1. ZrN (space group P-62m): LAK mean density of states in a window of roughly ±0.2 eV centred on E_F 0.645 states/eV per atom
2. LaAuGa6 (space group P4/mmm), biaxial ε_∥ = -2%, (100) plane: GGA-PBEsol lowest zone-centre optic mode frequency (negative when imaginary) 41.46 1/cm
3. PbTi2SnO6 (space group Amm2): LDA (remark: doubtful: it relaxed to a cell whose proportions differ from the given one's by over 8%) bulk elastic modulus 87 GPa
4. rock-salt ScSe (space group Fm-3m), +1.5% biaxial strain in the (110) plane, other dimensions held: SevenNet-l3i5 (machine-learned potential) lowest zone-centre optic mode frequency (negative when imaginary) 209.5 1/cm
5. MgYZn2In (space group F222): HSE06 cell volume per atom 21.2 A^3/atom
6. La3Y3Li3Mg2Al (space group Imm2), fixed La3Y3Zn3Mg2Al cell: MACE-MPA-0 (machine-learned potential) lowest zone-centre optic mode frequency (negative when imaginary) 51.89 1/cm
7. NaLiClI (space group Cc): r²SCAN formation energy -1.76 eV per atom
8. TaNbSi3C5 (space group P3m1), 4.5 GPa: HSE06 theoretical electronic band gap 0.00 eV
9. MgGeO3 (space group P21/m), biaxial ε_∥ = +3.6%, (001) plane: HSE06+D3 longest O–neighbour distance in the first coordination sphere 1.797 Å, strain perpendicular to the (001) plane -3.264 %
10. BiO2 (space group C2/c), -1.6% uniaxial strain along [100]: vdW-DF3-opt2 theoretical electronic band gap 1.06 eV [lab value: unstrained BiO2 (C2/c): band gap 2.0 eV (powder)]
11. MgTiZn (space group P4/nmm), fixed MgHfZn cell: HSE06 (remark: without LO-TO splitting) highest-frequency Γ mode without LO–TO splitting 245 1/cm
12. Cs4IrO4 (space group C2/m): HSE06 maximum local spin moment 1.430 μ_B